First-principles data

1. bismuth oxyselenide (Bi2O2Se) in I4/mmm, tetragonal: LDA volume 17.8 Å³ per atom; vs measured: volume 18.49 Å³/atom (diffraction)
2. Ca2HfSnO6 in Amm2, orthorhombic: PBE volume 13.9 Å³ per atom
3. LiCaHGeO4 in P21: MACE-MPA-0+D3(BJ) (machine-learned potential) volume 11.5 Å³ per atom
4. CePdGa6 in P4/mmm, tetragonal: SevenNet-0 (machine-learned potential) volume 19.2 Å³ per atom
5. HfTiNb2Si4 in Pm, monoclinic, (100) biaxial strain, ε = +0.75%: PBEsol volume 15.5 Å³ per atom
6. Bi2RuFeO6 in R3, rhombohedral: PBE volume 12.8 Å³ per atom
7. nickel hexathiohypodiphosphate (NiPS3) in C2/m, monoclinic, ε_[100] = -0.5%, uniaxial: PBE+D3(BJ) volume 17.6 Å³ per atom
8. ThRu3Si2 in P6/mmm, +3% biaxial strain in the (11-20) plane: r2SCAN volume 16.9 Å³ per atom
9. ScInGa2O6 in R3, rhombohedral, (0001) biaxial strain, ε = +1.6%: SevenNet-l3i5 (machine-learned potential) volume 11.5 Å³ per atom
10. Ti2Ru4IrAl3 in P4mm: PBEsol volume 13.6 Å³ per atom
11. mercury titanate (HgTiO3) in Imma, orthorhombic: LDA volume 11.0 Å³ per atom
12. Hg2ZnTe3 in Imm2, orthorhombic: r2SCAN volume 33.0 Å³ per atom